{"formula": "Ti2SrBaO6", "sg": "P4/mmm", "case": "uniaxial strain ∥ [001]: +1%, transverse dimensions constant", "xc": "GGA-PBE", "energy relative to the unstrained cell [meV/atom]": 0.975, "uniaxial stress, positive in tension [GPa]": 2.772}
{"formula": "Nb2ScLaO8", "sg": "I-4", "xc": "GGA-PBE", "formation energy [eV/atom]": -3.1}
{"formula": "ordered VSe1.5S0.5", "case": "ultrathin sheet", "xc": "GGA-PBE", "formation energy [eV/atom]": -0.7}
{"formula": "GaSe", "sg": "I4/mcm", "xc": "r²SCAN", "remark": "without LO-TO splitting", "highest zone-center phonon [cm-1]": 285, "measured": "GaSe (ε, P-6m2): highest zone-centre phonon = 308 cm⁻¹ (298 K, A1' mode, Raman)"}
{"formula": "HgSr2B2O6", "sg": "R-3m", "case": "(0001) plane strained biaxially by -1%", "xc": "r²SCAN", "remark": "doubtful", "hole mass (harmonic mean over directions) [m_e]": 1.296}
{"formula": "SnSi5Ge6", "sg": "C2", "case": "under biaxial strain of +2% in the (010) plane, other dimensions fixed", "xc": "PET-MAD-S 1.6 (machine-learned potential)", "remark": "without LO-TO splitting", "highest zone-center phonon [cm-1]": 384}
{"formula": "Ti2Pb3SiO9", "sg": "P4/mmm", "xc": "GGA-PBEsol", "lattice constant a [Å]": 3.882, "lattice constant c [Å]": 11.42, "density [g/cm³]": 8.581, "mean distance to the nearest neighbour [Å]": 2.047, "shortest distance from Si to its first shell of neighbours [Å]": 1.731, "longest distance from Si to its first shell of neighbours [Å]": 1.941}
{"formula": "delafossite AlAuO2", "sg": "R-3m", "xc": "r²SCAN", "remark": "doubtful", "density of states within about 0.2 eV of the Fermi level [states/eV per atom]": 0.035}
{"formula": "WO2", "sg": "P21/c", "xc": "GGA-PBEsol", "density of states within about 0.4 eV of the Fermi level [states/eV per atom]": 0.218}
{"formula": "NiAs-type CuSn", "case": "uniaxial strain ε = +0.5% along [0001]", "xc": "DFT-LDA", "volume [Å³/atom]": 18, "measured": "unstrained CuSn (P63/mmc): volume = 19.33 Å³/atom (diffraction)"}
{"formula": "HgZn2SeTe2", "sg": "I-4m2", "xc": "GGA-PBEsol", "remark": "without LO-TO splitting", "highest zone-center phonon [cm-1]": 191}
{"formula": "ordered Ta0.5Nb0.5Co2", "sg": "P-6m2", "case": "(0001) plane strained biaxially by -1%", "xc": "PET-OMat-S (machine-learned potential)", "volume [Å³/atom]": 12}
{"formula": "NdLaH6", "sg": "R-3m", "case": "(0001) plane strained biaxially by +1.5%", "xc": "DFT-LDA", "density of states within about 0.2 eV of the Fermi level [states/eV per atom]": 0.788, "spin polarisation near the Fermi level [%]": 96.94, "largest spin moment on one atom [μB]": 2.953, "energy relative to the unstrained cell [meV/atom]": 2.747, "mean in-plane stress, positive in tension [GPa]": 3.281}
{"formula": "Pb3SeTe2", "sg": "P-3m1", "xc": "r²SCAN", "theoretical smallest direct gap [eV]": 0.860}
{"formula": "γ-CuTi-type AgTi", "xc": "GGA-PBEsol", "remark": "doubtful", "mean Fermi velocity [10⁵ m/s]": 2.640}
{"formula": "Bi2Na2S3Se", "sg": "Imm2", "case": "uniaxial strain ε = -2.4% along [010]", "xc": "HSE06@PBE", "theoretical band gap [eV]": 1.0}
{"formula": "CoPtW6", "sg": "Pm-3", "xc": "EAM (force field)", "shear modulus (Hill average) [GPa]": 123.0, "Young's modulus (Hill average) [GPa]": 320.4, "elastic constant C11 [GPa]": 509.7, "elastic constant C12 [GPa]": 151.5, "elastic constant C44 [GPa]": 95.21}
{"formula": "WNbS2Se2", "sg": "P-6m2", "case": "1 GPa", "xc": "r²SCAN", "density of states within about 0.2 eV of the Fermi level [states/eV per atom]": 0.433}
{"formula": "Ga2S2Se", "sg": "Imm2", "case": "+2.4% biaxial strain in the (100) plane, other dimensions held", "xc": "HSE06@PBE", "theoretical band gap [eV]": 1.3}
{"formula": "AlYO3", "sg": "Cm", "xc": "MACE-MPA-0 (machine-learned potential)", "lowest optical phonon at the zone centre (negative if imaginary) [cm⁻¹]": -111.1}
{"formula": "AgCuRu", "sg": "I4mm", "xc": "PET-OMAD-S (machine-learned potential)", "elastic constant C44 [GPa]": 83.67, "Poisson's ratio (Hill average)": 0.355, "longitudinal speed of sound in a polycrystal [km/s]": 4.848, "transverse speed of sound in a polycrystal [km/s]": 2.300, "elastic Debye temperature [K]": 321.3}
{"formula": "SrKCO3F", "sg": "P-6m2", "xc": "GGA-PBE", "electron effective mass [m_e]": 0.61}
{"formula": "ordered Ge0.5Si0.5C", "sg": "P3m1", "xc": "r²SCAN", "theoretical smallest direct gap [eV]": 4.171}
{"formula": "β-K2SO4-type Ba2SiO4", "case": "(010) plane strained biaxially by -0.75%", "xc": "rigid-ion Morse (force field)", "volume [Å³/atom]": 16, "measured": "unstrained Ba2SiO4 (Pnma): volume = 15.84 Å³/atom (diffraction)"}
{"formula": "Ni4Fe3Mn", "sg": "I4/mmm", "case": "uniaxial strain ∥ [001]: +1.5%, transverse dimensions constant", "xc": "GGA-PBE", "theoretical band gap [eV]": 0.0}
{"formula": "Bi2Se2Te", "case": "sheet, +1% biaxial strain in its plane", "xc": "MACE-MPA-0+D3(BJ) (machine-learned potential)", "energy relative to the unstrained cell [meV/atom]": 1.396, "mean in-plane stress, positive in tension [N/m]": 0.712}
{"formula": "CoFe", "sg": "R-3m", "case": "fixed FePd cell", "xc": "GGA-PBEsol", "mean distance to the nearest neighbour [Å]": 2.640, "mean distance from the Co site to its 12 nearest neighbours [Å]": 2.656}
{"formula": "SnPb", "sg": "R-3m", "xc": "GGA-PBE", "remark": "without LO-TO splitting", "highest zone-center phonon [cm-1]": 77}
{"formula": "Ga-jadeite (GaNaSi2O6)", "case": "uniaxial strain ε = +1.5% along [100]", "xc": "HSE06@PBE", "theoretical band gap [eV]": 5.9}
{"formula": "Al3Ru3Ti2", "sg": "P-4m2", "case": "(100) plane strained biaxially by +0.8%", "xc": "GGA-PBE", "volume [Å³/atom]": 15}
{"formula": "TiS2", "sg": "P-3m1", "case": "(0001) plane strained biaxially by -1.5%", "xc": "r²SCAN+rVV10", "density of states within about 0.2 eV of the Fermi level [states/eV per atom]": 0.076, "energy relative to the unstrained cell [meV/atom]": 5.534, "mean in-plane stress, positive in tension [GPa]": -2.825}
{"formula": "Gd5Ni6In11", "sg": "Cmmm", "xc": "PBE+U", "formation energy [eV/atom]": -0.4}